Calculated properties

formula, space group, case, functional, remark, result, expt.
Pb2SeTe, P3m1, -, HSE06 hybrid DFT, -, computed Eg 1.49 eV, "PbSe0.5Te0.5 (alloy, Fm-3m): band gap = 0.3 eV (300 K, optical gap)"
W2Ni, Fm-3m, -, SevenNet-l3i5 (machine-learned potential), without LO-TO splitting, highest phonon wavenumber at q = 0 (without LO–TO splitting) 228 cm⁻¹, -
CdHg3STe3, #25, +2.25% uniaxial deformation along [100], PET-OMAD-S (machine-learned potential), without LO-TO splitting, highest phonon wavenumber at q = 0 (without LO–TO splitting) 233 cm⁻¹, -
CdSnSb2, #156, +2% uniaxial deformation along [0001], SevenNet-0 (machine-learned potential), -, mean atomic volume 36.9 Å^3/atom, -
TiPd2Ir, Fm-3m, -, GGA-PBEsol, -, "near-Fermi-level density of states (DOS, window half-width ≈ 0.2 eV) 0.914 states/eV per atom; mean Fermi velocity ⟨vF⟩ 2.740 10⁵ m/s", -
Ag2NiSn, #216, -0.5% uniaxial deformation along [001], GGA-PBEsol, -, "near-Fermi-level density of states (DOS, window half-width ≈ 0.2 eV) 0.416 states/eV per atom; mean Fermi velocity ⟨vF⟩ 8.019 10⁵ m/s; energy relative to the unstrained structure 0.092 meV atom⁻¹; stress along the uniaxial loading direction (positive for tension) -0.150 GPa", -
InGaO3, #140, under 6 GPa pressure, PBE+D3(BJ), -, computed Eg 0.48 eV, "InGaO3 (β-Ga2O3 type, C2/m) at ambient pressure: band gap = 3.3 eV (approximate)"
wurtzite ZnO, P63mc, -, DFT-LDA, -, Voigt–Reuss–Hill shear modulus 43.55 GPa; Hill-averaged Young's modulus 119.9 GPa; second-order elastic constant C11 223.2 GPa; second-order elastic constant C12 139.1 GPa; second-order elastic constant C13 123.5 GPa, "shear modulus = 46.3 GPa (zincite, 298 K, isotropic average, constant electric field), Young's modulus = 124 GPa (298 K), C11 = 209.7 GPa (single crystal, 300 K), C12 = 117.7 GPa (hexagonal), C13 = 106.1 GPa (300 K)"
ZrSnSe4, #164, -, DFT-LDA, doubtful: it includes the strain energy of another functional's geometry, formation energy -0.84 eV atom⁻¹, -
Ca2Y2CAs2, #187, -, AM05, doubtful: it includes the strain energy of another functional's geometry, formation energy -0.59 eV atom⁻¹, -
tolbachite (CuCl2), #12, +1.5% [100]/[010] shear strain, rev-vdW-DF2, -, average nearest-neighbor distance ⟨dNN⟩ 2.285 Å; shortest Cu–X distance (X in the first shell) 2.285 Å; longest center-to-vertex distance in the Cu coordination polyhedron 2.289 Å, -
FePtPdNi, #47, "-4.5% biaxial strain parallel to (010), zero out-of-plane strain", GGA-PBEsol, -, average nearest-neighbor distance ⟨dNN⟩ 2.508 Å; shortest Pt–X distance (X in the first shell) 2.508 Å; longest center-to-vertex distance in the Pt coordination polyhedron 2.625 Å, -
KSr2AsI2, #187, -, GW (G0W0@LDA), -, computed minimum direct energy gap 1.591 eV, -
SrCeH6, #166, +2.25% [0001]/[1-100] shear strain, GGA-PBEsol, -, maximum local spin moment 0.147 μB; energy relative to the unstrained structure 0.615 meV atom⁻¹; shear component of the stress tensor 0.883 GPa, -
Rb3NbO8, #121, -, SCAN, doubtful: it includes the strain energy of another functional's geometry, formation energy -1.61 eV atom⁻¹, -
Al2S3, #9, lattice fixed to that of Ga2S3, HSE06@PBE, -, computed Eg 4.00 eV, unstrained Al2S3 (wurtzite): band gap = 4.1 eV (298 K)